Computed values

Formula  Space group  System  Method  Remark  Result  expt.
Mg₇Nb  Fm-3m  -  MACE-MPA-0 (machine-learned potential)  -  longitudinal speed of sound in a polycrystal 5.526 km/s; transverse speed of sound in a polycrystal 2.931 km/s; elastic Debye temperature 351.4 K  -
SnCN₂H₅Br₃  Amm2  at the lattice parameters of SnCN₂H₅I₃  HSE06@PBE  -  calculated smallest direct gap 2.450 eV  -
ScCl₃  R-3  (0001)-plane biaxial strain: +3%  LDA  doubtful  mean electron mass 3.49 electron masses  -
Cd₃S₂Te  P3m1  -  Stillinger-Weber (force field)  -  lowest optical phonon at the zone centre (negative if imaginary) 58.51 cm⁻¹  -
cubic SrTiO₃  -  +3% uniaxial deformation along [111]  PBEsol  -  volume 12 Å³ per atom  unstrained SrTiO3 (Pm-3m): volume 11.91 Å³/atom (diffraction)
W₃Nb₂  I4/mmm  -  PBEsol  -  volume 16 Å³ per atom  -
SiP  -  sheet, biaxially strained in plane by -2%  LAK  -  calculated band gap 2.5 eV  -
cubic perovskite PbTiO₃  -  -  GW (G₀W₀@PBE)  -  calculated band gap 2.8 eV  -
fcc Be  -  -  PBE  -  bulk modulus 134 GPa  Be (P63/mmc): bulk modulus 114 GPa (isotropic)
NbMnSi₂  Pmn2₁  -  PET-OMat-S (machine-learned potential)  without LO-TO splitting  top optical phonon 431 cm⁻¹  -
InGa₂P₃  P3m1  -  LDA  doubtful: it includes the strain energy of another functional's geometry  energy of formation -0.3 eV per atom  -
Fe2OF3  Cmcm  -  CHGNet 0.3.0 (machine-learned potential)  not the ground state  volume 12 Å³ per atom  -
WO3  P4/nmm  -  LDA  -  volume 14 Å³ per atom  volume 13.83 Å³/atom (diffraction)
Co₂Ni₂Cu  R3m  -  LDA  -  energy of formation 0.0 eV per atom  -
Cu2InGaSe4  I-4  +2% biaxial strain in the (001) plane, other dimensions held  PBE  -  mean distance to the nearest neighbour 2.505 Å; shortest distance from In to its first shell of neighbours 2.670 Å; longest distance from In to its first shell of neighbours 2.670 Å  -
BaCaV₂O₆  Cmcm  -  PBE+U  -  energy of formation -2.9 eV per atom  -